romarchite (SnO), two-dimensional crystal, thickness 1 layer
functional: DFT-LDA
ionization energy: 5.46 eV
lab value: SnO (P4/nmm): ionisation energy = 4.65 eV (film, p-type, measured in air, photoelectron spectroscopy in air)

C2 Si1 Ti1 [P6_3mc, no. 186], (10-10) slab, 11.2-Å-thick slab
functional: DFT (PBE)
ionization energy: 4.92 eV

Cd1 Se2 Zn1 [P3m1, no. 156], (11-20) slab, 8.2-Å-thick slab
functional: r²SCAN+D3(BJ)-ATM
ionization energy: 6.10 eV

O3 Y2, (0001)-oriented slab, ~10 Å thick
functional: DFT (PBEsol)
ionization energy: 3.61 eV

O4 Ti1 Zr1 [P2_1/m, no. 11], (010) slab, 5.8-Å-thick slab
functional: DFT (PBEsol)
ionization energy: 7.53 eV

Bi1 Sb1 Te3 [R3m, no. 160], two-dimensional crystal, N = 2 layers
functional: DFT-LDA
ionization energy: 5.07 eV

Bi2 Se1 Te2 [R-3m, no. 166], two-dimensional crystal, N = 3 layers
functional: PBE+D3(BJ)
ionization energy: 5.02 eV

Mo1 Se1 Te1 [P-3m1, no. 164], two-dimensional crystal, N = 3 layers
functional: PBE+D3(BJ)
remark: doubtful
ionization energy: 4.83 eV

greenockite (CdS), (11-20) slab, 10.3-Å-thick slab
functional: HSE06@PBE
ionization energy: 6.72 eV
lab value: CdS (P63mc): ionisation energy = 7.26 eV (photoemission)

Ge1 O4 Si1 [P-42_1m, no. 113], (100) slab, 8.7-Å-thick slab
functional: PBEsol+D3(BJ)
ionization energy: 8.36 eV

As2 S3 [P-1, no. 2], two-dimensional crystal, thickness 1 layer
functional: DFT-LDA
ionization energy: 5.52 eV

NbVO5 [Pmn21], (100) surface, 7.4 Å film
functional: LAK
ionization energy: 7.39 eV